Simulation summary

Calculations on orthorhombic cesium silver magnesium telluride (CsAgMg2Te3) (space group Ama2, no. 40) with r2SCAN+rVV10 yield a net moment of 0.0 μB per atom.
With DFT (r2SCAN), we obtain for trigonal NbVGeC (space group P-3m1, no. 164) a bulk modulus of 195 GPa.
With G0W0 from r2SCAN (with r2SCAN's spin-orbit coupling added), we obtain for double perovskite Ba2MgWO6 (space group Fm-3m, no. 225) a calculated least direct gap by G0W0 with spin-orbit coupling of 4.81 eV and a calculated excess of the least direct gap over the band gap by G0W0 with spin-orbit coupling of 0.07 eV.
With the RPA on formation and cohesion (on PBEsol's orbitals), we obtain for Zr4RhSi4 (space group C2/m) (remark: from hcp Zr) a formation energy by the RPA of -1.00 eV per atom.
Calculations on monoclinic silver copper oxide (AgCuO2) (space group C2/m, no. 12) with r2SCAN+rVV10 yield a bulk modulus of 82 GPa. In the lab, AgCuO2 (C2/m) shows a bulk modulus of 118.2 GPa (high-pressure X-ray powder diffraction to 36 GPa).
With DFT (PBE), we obtain for trigonal RbMg2IO6 (space group P-31m, no. 162) a density of 3.38 g/cm³, an energy above competing phases of -33 meV/atom and a cohesive energy of 3.95 eV/atom.
With DFT (r2SCAN), we obtain for orthorhombic scandium rhenium osmium silicide (ScRe3OsSi2) (space group Amm2, no. 38) a density of 13.12 g/cm³, a cohesive energy of 6.72 eV/atom and a states at Fermi level of 0.468 per eV per atom.
Calculations on EuZnH4 (space group P21/m) with r2SCAN+U, with Eu²⁺ and U = 5 eV yield a position of the lowest empty 4f level by r2SCAN+U of 9.6 eV and a position of the highest filled 4f level by r2SCAN+U of -0.7 eV.